Simulation summary

PbSbO2Br (space group I4mm) was studied in HSE12s, where its calculated direct band gap equals 3.140 eV. In the lab, PbSbO2Br (alloy, I4/mmm) shows a band gap of 2.67 eV (UV/Vis diffuse reflectance).
Within r²SCAN, orthorhombic Cu3Zn5 (space group Cmmm, no. 65) (on the lattice of Pt3Zn5) is found to have a density of states N(E) averaged over approximately EF ± 0.2 eV of 0.239 states/eV per atom.
Within r²SCAN, monoclinic Cs2OsO2F4 (space group C2/m, no. 12) (+2.4% uniaxial strain along [001], other dimensions held) is found to have an E_strain of 0.982 meV atom⁻¹ and an axial stress under uniaxial loading (tensile positive) of 0.663 GPa.
Within r²SCAN, Pd4InGaAl4 (space group C2/m) (at 6 GPa) is found to have a lowest zone-center optical phonon frequency (negative if imaginary) of 60.73 cm⁻¹.
Within HSE12+SOC, trigonal TaPt2SSe5 (space group P3m1, no. 156) is found to have a density of states N(E) averaged over approximately EF ± 0.2 eV of 0.190 states/eV per atom.
trigonal In5AlAs3Bi3 (space group P3m1, no. 156) was studied in GGA-PBEsol, where its formation enthalpy equals -0.03 eV atom⁻¹.
Within GGA-PBEsol, orthorhombic Nb11Os (space group Immm, no. 71) is found to have a density of states N(E) averaged over approximately EF ± 0.4 eV of 1.082 states/eV per atom.
ZrSe2Cl2 (space group P-1) was studied in HSE06+D3, where its volume per atom equals 26.1 A^3/atom.
Within GGA-PBEsol, cubic InAuSn (space group F-43m, no. 216) (on the lattice of InNiSn) is found to have a room-temperature resistivity of 9.3 μΩ·cm.
Within r²SCAN, rhombohedral VGaF6 (space group R-3, no. 148) (on the lattice of NiGaF6) (remark: without LO-TO splitting) is found to have a highest optical phonon frequency at Γ of 655 cm⁻¹.
BaCu2Si2N (space group I4/mmm) was studied in MACE-MPA-0 (machine-learned potential), where its volume per atom equals 17.1 A^3/atom.
tetragonal K4InI5 (space group I4/m, no. 87) was studied in SCAN (remark: doubtful: it includes the strain energy of another functional's geometry), where its formation enthalpy equals -1.57 eV atom⁻¹.
tetragonal CaLa2Cu (space group P4/mmm, no. 123) was studied in GGA-PBEsol, where its bulk modulus B equals 31 GPa.
Within GGA-PBEsol, orthorhombic HfTiSi (space group Fmmm, no. 69) is found to have a volume per atom of 16.7 A^3/atom.
Within r²SCAN, tetragonal SrPtAs (space group I41md, no. 109) (remark: doubtful) is found to have a phonon-induced electrical resistivity parallel to the basal plane at 300 K of 40.79 μΩ·cm and a λep of 0.452.
Within MS-PBEl, cubic W3Te (space group Pm-3n, no. 223) is found to have a calculated band-gap energy of 0.00 eV.
Within HSE, LiAgTe (space group Cmme) is found to have a calculated band-gap energy of 2.64 eV.
orthorhombic BeSiN2 was studied in HSE, where its lattice parameter a equals 4.963 Å, its b lattice parameter equals 5.729 Å, its unit-cell parameter c equals 4.660 Å, its density equals 3.264 g/cc and its mean nearest-neighbor separation equals 1.739 Å. Experiment gives it a = 2.869, c = 4.668 Å (mean value; basic cell, superstructure ignored, on the paper's own axes) and a density of 3.24 g/cm³ (298 K, X-ray).
Within GGA-PBEsol, orthorhombic CuSn2 (space group Pnnm, no. 58) (on the lattice of AuSn2) (remark: without LO-TO splitting) is found to have a highest optical phonon frequency at Γ of 164 cm⁻¹.
tetragonal Ba4MgAl (space group P4/mmm, no. 123) was studied in GGA-PBEsol, where its formation enthalpy equals -0.07 eV atom⁻¹.
Within GGA-PBEsol, rhombohedral TaMoC2 (space group R3m, no. 160) is found to have a formation enthalpy of -0.35 eV atom⁻¹.
Within rVV10, monoclinic InS (space group C2/m, no. 12) is found to have a calculated direct band gap of 0.493 eV. In experiments on InS (Pnnm), the smallest direct gap is 2.44 eV (single crystal, 300 K, optical measurements).
cubic MnFe2Sn (space group Fm-3m, no. 225) was studied in r²SCAN (remark: not the ground state; doubtful; without LO-TO splitting), where its highest optical phonon frequency at Γ equals 253 cm⁻¹.
tetragonal NaMgBN2 (space group I-4m2, no. 119) was studied in GGA-PBEsol, where its volume per atom equals 14.8 A^3/atom.